[PBEsol] strontium aluminum oxide Sr2Al2O5 in Immm: atomic volume = 19.7 Å³ per atom
[PBEsol] Mg2HfZrRh2Ga2 in P-4m2: atomic volume = 16.9 Å³ per atom
[PBEsol] Sn2Cd2Se3Te in C2/m, 1.5 GPa: atomic volume = 24.9 Å³ per atom
[PBEsol] mercury tin zinc telluride HgSnZn2Te4 in C2/m: atomic volume = 25.5 Å³ per atom
[r2SCAN] H2V2O5 in C2/m, (001) biaxial strain, ε = -2.4%: atomic volume = 8.9 Å³ per atom
[MEAM (force field)] intermetallic FeCo7 in Fm-3m, (001) biaxial strain, ε = +1%: atomic volume = 11.3 Å³ per atom
[PET-MAD-S 1.6 (machine-learned potential)] intermetallic AgCuIn in P-6m2, 3 GPa: atomic volume = 16.6 Å³ per atom
[TM] CaZnOTe in P63mc: atomic volume = 21.0 Å³ per atom
[PET-OMat-S (machine-learned potential)] Zn3SiGe2C3S3 in P31m, P31m-type order, 33% pairs of dissimilar atoms: atomic volume = 15.1 Å³ per atom
[rVV10] C12H11Cl3CoN6 in P-1, at 3 GPa: atomic volume = 10.2 Å³ per atom [experiment: C12H11Cl3CoN6 (P-1) at ambient pressure: volume 11.87 Å³/atom (100 K, diffraction)]
[r2SCAN] AgAu7CuSn2 in Cm, -2.25% uniaxial strain along [100]: atomic volume = 18.7 Å³ per atom
[rev-vdW-DF2] zirconium titanium telluride Zr3TiTe8 in C2/m: atomic volume = 28.9 Å³ per atom
[PBEsol] TaPdHg2 in P4/mmm: atomic volume = 18.1 Å³ per atom
[r2SCAN] Rb4O8ICl3 in Imm2: atomic volume = 20.5 Å³ per atom
[r2SCAN] iron gold silicide Fe2Au5Si in Pbam (remark: not the ground state): atomic volume = 16.1 Å³ per atom
[SevenNet-0 (machine-learned potential)] SiGe3N4O2 in P1: atomic volume = 13.7 Å³ per atom
[HSE06] Mn4FeRu3Ni4Ga4 in P-43m (remark: doubtful): atomic volume = 13.3 Å³ per atom
[PBEsol] intermetallic TiTaFePt in F-43m: atomic volume = 14.9 Å³ per atom
[HSE06] stannite Cu2CdSnS4 in I-42m, +0.5% uniaxial strain along [110]: atomic volume = 21.6 Å³ per atom
[PBEsol] Na3AuTe2 in I4132: atomic volume = 29.8 Å³ per atom
[SCAN+rVV10] tantalum dioxide in P-3m1: atomic volume = 12.3 Å³ per atom [experiment: TaO2 (I41/a): volume 11.31 Å³/atom (diffraction)]
[PET-OMat-S (machine-learned potential)] iron germanide Fe5Ge in P4/mmm: atomic volume = 11.8 Å³ per atom
[BEEF-vdW] In4NPAs2 in P-4m2: atomic volume = 25.3 Å³ per atom
[r2SCAN] Pd6BiTe2 in I4mm: atomic volume = 19.7 Å³ per atom